{"compound": "trigonal CuGeIn2O5", "space_group": "P3m1, no. 156", "method": "rev-vdW-DF2", "reflectivity R(λ = 589 nm) [%]": 19.67, "index of refraction at 589 nm": 2.244, "imaginary refractive index (589 nm)": 0.806, "index of refraction at 193 nm": 1.880, "imaginary refractive index (193 nm)": 1.357}
{"compound": "rhombohedral intermetallic Pt3Cu4", "space_group": "R3m, no. 160", "system": "under biaxial strain of +3% in the (10-10) plane", "method": "WC", "computed band gap [eV]": 0.0}
{"compound": "La2RhPt3Sn4", "space_group": "P-4m2", "system": "at 6 GPa", "method": "v2-sregTM", "D(E) averaged from about 0.2 eV below to about 0.2 eV above E_F [states/eV per atom]": 0.625}
{"compound": "Sr2Ni6Sn", "space_group": "C2/m", "system": "+0.5% uniaxial strain along [100]", "method": "HSE03", "volume per atom [Å³/atom]": 17}
{"compound": "triclinic C13H12N2O2", "space_group": "P-1, no. 2", "system": "under biaxial strain of +2.4% in the (001) plane", "method": "rVV10", "total energy per atom referenced to zero strain [meV per atom]": 0.399, "average in-plane stress (tensile positive) [GPa]": 0.315}
{"compound": "monoclinic intermetallic Pt2Pd5", "space_group": "C2/m, no. 12", "system": "under biaxial strain of -1% in the (001) plane", "method": "r2SCAN", "lattice parameter along the a axis [angstrom]": 8.675, "b [angstrom]": 3.882, "lattice parameter c [angstrom]": 6.281, "ρ_calc [g/cm^3]": 14.63, "mean nearest-neighbor separation [angstrom]": 2.737, "minimum first-shell distance around Pd [angstrom]": 2.736}
{"compound": "trigonal intermetallic RbKPb2Bi2", "space_group": "P3m1, no. 156", "method": "HSE06", "computed direct gap E_g,dir [eV]": 0.541, "hole effective mass m_h* harmonically averaged over directions [mₑ]": 0.239}
{"compound": "monoclinic rubidium gallium phosphide (RbGaP)", "space_group": "C2/m, no. 12", "method": "PBEsol", "polycrystalline transverse sound velocity [km/s]": 2.216, "Debye temperature Θ_D from the average sound velocity [K]": 250.3}
{"compound": "Fe4NiGa2", "space_group": "R-3m", "system": "+1.5% biaxial strain in the (0001) plane", "method": "r2SCAN", "volume per atom [Å³/atom]": 12}
{"compound": "monoclinic C2H7ClN4O5", "space_group": "P21/c, no. 14", "system": "external pressure of 4 GPa", "method": "r2SCAN+D3(BJ)", "longest H bond length in the first coordination shell [angstrom]": 1.024, "ΔV/V_0 [%]": -12.13}
{"compound": "tetragonal EuZnSbF", "space_group": "P4/nmm, no. 129", "system": "+0.75% shear, axes [001] and [100]", "method": "SevenNet-0 (machine-learned potential)", "total energy per atom referenced to zero strain [meV per atom]": 0.049, "τ_shear [GPa]": 0.096}
{"compound": "tetragonal CuCdGe2As4", "space_group": "I-4, no. 82", "system": "under biaxial strain of -2.4% in the (001) plane", "method": "PBEsol", "remark": "doubtful: the average over energy may be far from the value at the Fermi level itself, and can even change the other way", "D(E) averaged from about 0.2 eV below to about 0.2 eV above E_F [states/eV per atom]": 0.393}
{"compound": "rhombohedral NiAlAsSe", "space_group": "R3m, no. 160", "system": "cell parameters taken from ZnAlAsSe", "method": "PBEsol", "D(E) averaged from about 0.2 eV below to about 0.2 eV above E_F [states/eV per atom]": 0.949, "average v_F [10⁵ m/s]": 3.408, "degree of spin polarisation around E_F [%]": -3.57, "largest local spin magnetic moment μ_spin [Bohr magnetons]": 0.094}
{"compound": "rhombohedral H6SeSBr2", "space_group": "R3m, no. 160", "system": "under biaxial strain of -0.5% in the (0001) plane", "method": "LDA", "electron band mass [mₑ]": 0.32}
{"compound": "cubic intermetallic MgZnPt6", "space_group": "Fm-3m, no. 225", "system": "under biaxial strain of -1.6% in the (111) plane", "method": "BEEF-vdW", "volume per atom [Å³/atom]": 15}
{"compound": "monoclinic gold(III) chloride", "space_group": "P21/c, no. 14", "method": "r2SCAN+D3(BJ)", "electron band mass [mₑ]": 1.99}
{"compound": "monoclinic intermetallic Mg2AgAu3Zn10", "space_group": "Cm, no. 8", "method": "PBEsol", "volume per atom [Å³/atom]": 16}
{"compound": "zeta-Fe2N-type CV2", "system": "external pressure of 2.5 GPa", "method": "MACE-MPA-0 (machine-learned potential)", "volume per atom [Å³/atom]": 11, "observed": "CV2 (Pbcn) at ambient pressure: volume 10.99 Å³/atom (diffraction)"}
{"compound": "D019 Ti3Sn", "system": "under biaxial strain of +1% in the (0001) plane", "method": "r2SCAN", "lattice parameter along the a axis [angstrom]": 5.950, "lattice parameter c [angstrom]": 4.723, "ρ_calc [g/cm^3]": 6.016, "mean nearest-neighbor separation [angstrom]": 2.913, "minimum first-shell distance around Ti [angstrom]": 2.906, "longest Ti bond length in the first coordination shell [angstrom]": 3.018, "observed": "unstrained Ti3Sn (P63/mmc): density 6 g/cm³; unstrained Ti3Sn (hexagonal D0_19, P63/mmc): a = 5.916, c = 4.764 Å (literature value)"}
{"compound": "monoclinic indium gallium arsenide (In2GaAs3)", "space_group": "C2/m, no. 12", "system": "external pressure of 2 GPa", "method": "PBEsol", "lattice parameter along the a axis [angstrom]": 5.627, "b [angstrom]": 5.493, "lattice parameter c [angstrom]": 16.38, "ρ_calc [g/cm^3]": 6.874, "mean nearest-neighbor separation [angstrom]": 2.642, "minimum first-shell distance around In [angstrom]": 2.738}
{"compound": "tetragonal sodium lithium mercury telluride (NaLiHgTe2)", "space_group": "I-4m2, no. 119", "method": "HSE06", "electron band mass [mₑ]": 0.11}
{"compound": "tetragonal Hf3Cr2C2N3", "space_group": "I4mm, no. 107", "method": "PBEsol", "volume per atom [Å³/atom]": 11}
{"compound": "rhombohedral rubidium bismuth sulfide (RbBiS2)", "space_group": "R3m, no. 160", "method": "HSE06", "electron band mass [mₑ]": 0.25}
{"compound": "monoclinic magnesium titanium sulfide (MgTiS3)", "space_group": "C2/c, no. 15", "system": "cell parameters taken from MgSiS3", "method": "r2SCAN", "hole effective mass m_h* harmonically averaged over directions [mₑ]": 1.571}
{"compound": "orthorhombic magnesium indium germanide (Mg3In2Ge3)", "space_group": "Immm, no. 71", "method": "WC", "remark": "doubtful: it includes the strain energy of another functional's geometry", "ΔE_f [eV/atom]": -0.1}
{"compound": "trigonal In4NP3", "space_group": "P3m1, no. 156", "method": "PBEsol", "c44 [GPa]": 26.45, "Hill-averaged Poisson ratio": 0.318, "empirical-model Hv [GPa]": 4.620, "speed of sound (longitudinal, polycrystalline) [km/s]": 4.712, "polycrystalline transverse sound velocity [km/s]": 2.434, "Debye temperature Θ_D from the average sound velocity [K]": 286.3}
{"compound": "rhombohedral AsGaCl6", "space_group": "R-3, no. 148", "method": "HSE06", "computed direct gap E_g,dir [eV]": 3.116, "VRH shear modulus G [GPa]": 23.66, "Young's modulus E in the Hill approximation [GPa]": 56.59, "c11 [GPa]": 54.34, "c12 [GPa]": 6.35, "c13 [GPa]": 23.64}
{"compound": "triclinic La2Fe2SiGe3", "space_group": "P1, no. 1", "method": "r2SCAN", "computed band gap [eV]": 0.0}
{"compound": "tetragonal gadolinium scandium silicide (GdScSi)", "space_group": "I4/mmm, no. 139", "system": "under biaxial strain of +4.5% in the (001) plane, other dimensions fixed", "method": "PBEsol", "mean nearest-neighbor separation [angstrom]": 2.963, "minimum first-shell distance around Gd [angstrom]": 3.073, "longest Gd bond length in the first coordination shell [angstrom]": 3.181}
{"compound": "Pt2NiIrAl6", "space_group": "P3m1", "method": "r2SCAN+rVV10", "volume per atom [Å³/atom]": 15}
{"compound": "orthorhombic Ga4AlB3P8", "space_group": "Pmm2, no. 25", "method": "PET-OMat-S (machine-learned potential)", "lowest optical phonon frequency at Γ (imaginary shown as negative) [cm⁻¹]": 72.38}
{"compound": "hexagonal ruthenium monosilicide", "space_group": "P63/mmc, no. 194", "method": "rSCAN", "remark": "doubtful", "average v_F [10⁵ m/s]": 2.338}